First-principles data

formula & space group & method & mean atomic volume [A^3/atom] & measured \\
\hline
PtC6N4H12Cl2 & #2 & r²SCAN+rVV10 & 10.6 & volume 11.15 Å³/atom (100 K, diffraction) \\
ZnInSnSe4 & Imma & r²SCAN+rVV10 & 25.1 & - \\